Computed values

We ran HISS on tetragonal CuHgInS4Si (space group I-4) (at the lattice parameters of AgCuHgSiS4) (remark: doubtful) and found that its calculated band gap is 0.6 eV.
We ran WC on tetragonal O6PbSnTi2 (space group I4mm) and found that its calculated band gap is 1.1 eV.
When cubic Cu4InRe (space group F-43m) (at the lattice parameters of MnCu4In) is calculated with DFT-LDA, the calculated band gap is 0.0 eV.
When tetragonal CuGa2LiSe4 (space group I-42m) (ε_[100] = +1%, uniaxial) is calculated with DSH, the calculated band gap is 2.1 eV.
When Ti4ZrCu (space group P4/mmm) is calculated with HSE06 hybrid DFT, the calculated band gap is 0.0 eV.
When orthorhombic BaPb3Se4 (space group Cmmm) (at the lattice parameters of BaPb3S4) is calculated with MN15, the calculated band gap is 2.3 eV.
We ran PBE0 on LiAuF4 (space group C2/m) and found that its calculated band gap is 4.9 eV.
We ran HSE06 hybrid DFT on MgHg3SeTe3 (space group Amm2) and found that its calculated band gap is 0.3 eV.
We ran GLLB-SC on InGa3N4 (space group Amm2) (-1% biaxial strain in the (001) plane) and found that its calculated band gap is 1.7 eV. In the lab, InGa3N4 (alloy, P63mc) shows a band gap of 2.55 eV (film, 105 nm, 295 K, optical transmission).
We ran r2SCAN+rVV10 on monoclinic CoTa5 (space group C2/m) and found that its calculated band gap is 0.0 eV.
When Ga3AlP2Sb2 (space group R3m) (+2.4% uniaxial strain along [11-20], other dimensions held) is calculated with optB88-vdW, the calculated band gap is 0.0 eV.
We ran RS-DDH on orthorhombic AsKLi2 (space group Pmmn) and found that its calculated band gap is 1.7 eV.